DFT results

C₂₉H₂₃OP in No. 9 (at 2 GPa) was studied in PET-OMAD-S+D3(BJ) (machine-learned potential), where its volume equals 8.6 Å³/atom. Measurements on C29H23OP (Cc) at ambient pressure find a volume of 10.57 Å³/atom (273 K, diffraction).
Hf₃S₄Te₂ in No. 164 was studied in HSE06+D3(BJ) (remark: doubtful: it includes the strain energy of another functional's geometry), where its formation energy equals -1.54 eV/atom.
Within DFT (r2SCAN), MgZnS2 in Pmc21 (-2.4% uniaxial strain along [010]) is found to have a hole mass (harmonic mean over directions) of 0.685 m_e, an energy relative to the unstrained cell of 2.699 meV/atom and a uniaxial stress, positive in tension of -1.674 GPa.
Within DFT (r2SCAN), CdMgO₄Zn₂ in No. 160 is found to have a hole mass (harmonic mean over directions) of 0.711 m_e.